Computed values

Zn2P2S6 [C2/m]; B3LYP (remark: it relaxed far from the starting structure); formation energy from the elements: -0.47 eV/atom
CsCl-type ScAl; HSEsol; formation energy from the elements: -0.50 eV/atom
Hg7InS6Cl5 [P-1]; vdW-DF3-opt2; formation energy from the elements: -0.52 eV/atom
Na2Te [Fm-3m]; HSE06 hybrid DFT; formation energy from the elements: -1.06 eV/atom [measured: formation enthalpy = -334.7 kJ/mol (cubic, 298 K)]
Nb3Br8 [R-3m]; revPBE (remark: it relaxed far from the starting structure); formation energy from the elements: -0.91 eV/atom
In4Se3 [Pnnm]; HSE06 hybrid DFT; formation energy from the elements: -0.52 eV/atom
MnPS3 [C2/m]; BLYP (remark: it relaxed far from the starting structure); formation energy from the elements: -0.40 eV/atom
tetragonal Na3PS4 [P-421c]; PBE0; formation energy from the elements: -0.99 eV/atom
AgBiP2Se6 [R-3]; revPBE (remark: it relaxed far from the starting structure); formation energy from the elements: -0.18 eV/atom
monazite SmPO4; r2SCAN+D3; formation energy from the elements: -3.31 eV/atom [measured: formation enthalpy = -1966 kJ/mol (monazite, powder, 298.15 K, high temperature drop solution calorimetry)]
L21 Ni2HfGa; r2SCAN meta-GGA; formation energy from the elements: -0.56 eV/atom
BaFeSi4O10 [P4/ncc]; DFT-LDA; formation energy from the elements: -2.89 eV/atom
ferroelectric Sn2P2S6; PBE0 (remark: it relaxed far from the starting structure); formation energy from the elements: -0.39 eV/atom
MgTe2O5 [Pbcn]; revPBE+D3; formation energy from the elements: -1.46 eV/atom
MgTa2O6 [P42/mnm]; revPBE+D3; formation energy from the elements: -2.79 eV/atom
Zn2In2S5 [R3m]; DFT (PBEsol); formation energy from the elements: -0.62 eV/atom